Calculated properties

Calculations on BeRuSi in I4mm, #107 with WC yield a mean atomic volume of 11 Å³/atom. Calculations on Nb2TaMo in Fm-3m with HSE06 yield a mean atomic volume of 17 Å³/atom. With r2SCAN, we obtain for W5Se8 in C2/m, #12 a mean atomic volume of 20 Å³/atom. Calculations on MgAt2 in I-42d, #122 with r2SCAN yield a mean atomic volume of 46 Å³/atom. Calculations on CuAlS2 in P63/mmc with PBEsol yield a mean atomic volume of 18 Å³/atom. In experiments on CuAlS2 (I-42d), the volume is 18.57 Å³/atom (diffraction). Calculations on Mg3ZnV2O8 in R-3m, #166 (+2.4% [0001] uniaxial strain) with PBEsol yield a mean atomic volume of 10 Å³/atom. With r²SCAN+D3(BJ)-ATM, we obtain for C4H20Cl6Ir2O6 in P-1, #2 a mean atomic volume of 11 Å³/atom. With HSE06, we obtain for V5Al in C2/m a mean atomic volume of 13 Å³/atom. Calculations on Sn2Si5C6Ge in R3m (at 2.5 GPa) with SevenNet-0 (machine-learned potential) yield a mean atomic volume of 13 Å³/atom. Calculations on K2InBiI6 in R3 with PET-OMAD-S (machine-learned potential) yield a mean atomic volume of 45 Å³/atom. Calculations on Ru2Pd8Ga in C2/m, #12 with PBEsol yield a mean atomic volume of 14 Å³/atom. With PBEsol, we obtain for PbCdF4 in P4/mmm, #123 a mean atomic volume of 15 Å³/atom. With SevenNet-0 (machine-learned potential), we obtain for CoPd4Ni2Cu in P4mm, #99 (+2% biaxial strain parallel to (001)) a mean atomic volume of 14 Å³/atom. With PBEsol, we obtain for Cu2Zn2SSe3 in Cmmm a mean atomic volume of 17 Å³/atom. Calculations on Sr4Zr3O10 in I4/mmm, #139 (+3% [100] uniaxial strain) with SevenNet-l3i5+D3(BJ) (machine-learned potential) yield a mean atomic volume of 15 Å³/atom. With r2SCAN, we obtain for Sc4Co2Sn5 in C2/m, #12 a mean atomic volume of 21 Å³/atom. With PBEsol, we obtain for TiVN2 in R-3m, #166 a mean atomic volume of 9 Å³/atom. With r2SCAN, we obtain for Pb4Ga4GeS12 in P-42_1c, #114 (+1.2% biaxial strain parallel to (001)) a mean atomic volume of 25 Å³/atom. When unstrained Pb4Ga4GeS12 (P-421c) is measured, the volume is 23.43 Å³/atom (293 K, diffraction). With r²SCAN+rVV10, we obtain for Ge4Zn2O4Br3Cl in P1, #1 (at 8 GPa) a mean atomic volume of 16 Å³/atom. With PBEsol, we obtain for Sc2SbSe in R-3m, #166 (-2.4% biaxial strain parallel to (11-20)) a mean atomic volume of 21 Å³/atom. Calculations on K2TiN2 in P-3m1 (-2.4% biaxial strain in the (0001) plane) with rev-vdW-DF2 yield a mean atomic volume of 17 Å³/atom. With HSE06+D3, we obtain for C4Cl6Ge2O4Ru in P2_1/c, #14 (at 1 GPa) a mean atomic volume of 21 Å³/atom. In the lab, C4Cl6Ge2O4Ru (P21/c) at ambient pressure shows a volume of 22.58 Å³/atom (diffraction). With r2SCAN, we obtain for Ga6Al2N5Sb3 in R3m a mean atomic volume of 17 Å³/atom. With PBEsol, we obtain for Cd4SnSiO8 in P2/m a mean atomic volume of 12 Å³/atom.